| compound | space group | case | theory | remark | result | experiment |
|---|---|---|---|---|---|---|
| Sr2Au | Pnnm | -1.2% biaxial strain in the (010) plane | PET-MAD-S 1.6 (machine-learned potential) | - | volume per atom 40.9 Å^3/atom | - |
| CoCu₂In₂ | P3m1 | at a pressure of 8 GPa | BLYP | - | electronic density of states near the Fermi level (within about 0.2 eV) 0.732 states/eV per atom; spin polarisation in the vicinity of the Fermi level -12.48 % | - |
| LaSc₅O₉ | Cm | - | LDA | - | calculated Eg (direct) 3.253 eV | - |
| Sc₃GeO | Pm3̄m | - | MACE-MPA-0 (machine-learned potential) | - | lowest optical phonon frequency at Γ (imaginary shown as negative) 102.9 cm-1 | - |
| TiZn₂ | P6̄2m | - | GGA-PBEsol | - | bulk modulus B 120 GPa | - |
| Ga₅AlP₂As₄ | R3 | +3.6% [11̄00] uniaxial strain | GGA-PBEsol | - | volume per atom 22.2 Å^3/atom | - |
| CrFe2Ir9 | P-3m1 | - | BLYP | doubtful: it includes the strain energy of another functional's geometry | E_form -0.05 eV per atom | - |
| Sc₂GaN₃ | P3m1 | - | HSE | - | volume per atom 13.4 Å^3/atom | - |
| Li2BaP2 | I4/mmm | - | PET-OMAD-S (machine-learned potential) | - | E_form -0.88 eV per atom | - |
| BaSr₃SbBr₅ | Imm2 | - | GGA-PBEsol | - | one-third of the trace of the high-frequency dielectric tensor 4.424; directionally averaged long-wavelength refractive index 2.103 | - |
| LiNbOsPb | F-43m | - | N12 | - | volume per atom 16.2 Å^3/atom | - |
| Ni₄GaGe₃ | Im3̄m | - | PET-OMat-S (machine-learned potential) | - | E_form -0.13 eV per atom | - |
| V₄GaGeC₂ | P6̄m2 | - | r²SCAN | - | E_form -0.59 eV per atom | - |
| MgZn₃F₈ | Immm | - | SevenNet-l3i5+D3(BJ) (machine-learned potential) | - | bulk modulus B 102 GPa | - |
| W₃MoC₄ | Pmm2 | - | GGA-PBEsol | - | bulk modulus B 400 GPa | - |
| LiSrP | P6̄m2 | +2.4% (112̄0) biaxial strain | SG4 | - | energy relative to the unstrained structure 7.536 meV atom⁻¹; mean in-plane normal stress in the tension-positive convention 2.294 GPa | - |
| Ca₂AlAsO₆ | Fm3̄m | - | DD-r2SCANH | - | calculated Eg (direct) 5.504 eV | - |
| La₂AgGa₃ | P3m1 | at a pressure of 1.5 GPa | MACE-MPA-0 (machine-learned potential) | without LO-TO splitting | highest optical phonon frequency at Γ 177 cm-1 | - |
| RhRu₃ | P6₃/mmc | - | GGA-PBEsol | - | volume per atom 13.3 Å^3/atom | - |
| Pb₂SSe | I4₁/amd | - | HSE | - | calculated energy band gap 0.80 eV | PbS0.5Se0.5 (alloy, Fm-3m): band gap 0.33 eV (300 K) |
| La₂Zn₂Al₄SiGe | Amm2 | - | PET-OMAD-S (machine-learned potential) | - | volume per atom 19.0 Å^3/atom | - |
| Zn2Ga2O5 | R3m | - | r²SCAN | - | E_form -1.84 eV per atom | - |
| CsHF | C2/m | - | GGA-PBEsol | doubtful | harmonic mean of the directional hole effective masses 2.022 m₀ | - |
| FrKI₂ | R3̄m | under biaxial strain of +3% in the (0001) plane, other dimensions fixed | PET-MAD-S 1.6 (machine-learned potential) | - | energy relative to the unstrained structure 5.127 meV atom⁻¹; mean in-plane normal stress in the tension-positive convention 0.476 GPa | - |
| chalcopyrite CuBS₂ | - | - | PET-OMAD-S (machine-learned potential) | - | volume per atom 13.8 Å^3/atom | - |
| Nb₂Pt | I4/mcm | -0.8% (001) biaxial strain | r²SCAN | - | electronic density of states near the Fermi level (within about 0.2 eV) 0.872 states/eV per atom; energy relative to the unstrained structure 3.233 meV atom⁻¹; mean in-plane normal stress in the tension-positive convention -3.604 GPa | - |
| LiLaSe₂ | R3̄m | - | PBE0-1/3 | - | calculated Eg (direct) 4.457 eV | - |
| Zr₃Ir₆Fe₂Co | C2/m | - | LDA+SOC | - | electronic density of states near the Fermi level (within about 0.4 eV) 1.046 states/eV per atom; maximum site-projected spin moment 1.664 μ_B; largest single-atom μ_orb (magnitude) 0.123 μ_B | - |
| BaSr₃O₄ | Pm3̄m | +2% (001) biaxial strain | rigid-ion Morse (force field) | - | energy relative to the unstrained structure 7.174 meV atom⁻¹; mean in-plane normal stress in the tension-positive convention 3.006 GPa | - |
| Cd₂Zn₅Te₇ | R3m | - | PET-MAD-S 1.6 (machine-learned potential) | - | isotropic shear modulus μ (Hill approximation) 20.11 GPa; Hill Young's modulus EH 52.32 GPa; elastic constant C11 71.53 GPa; elastic constant C12 31.04 GPa; elastic constant C13 25.64 GPa; elastic constant C33 86.71 GPa | - |
| Na₂In₂S₃Se | C2 | - | r2SCAN+SOC | - | volume per atom 27.4 Å^3/atom | - |
| MgPtO3 | Cmcm | - | GGA-PBEsol | - | volume per atom 10.1 Å^3/atom | - |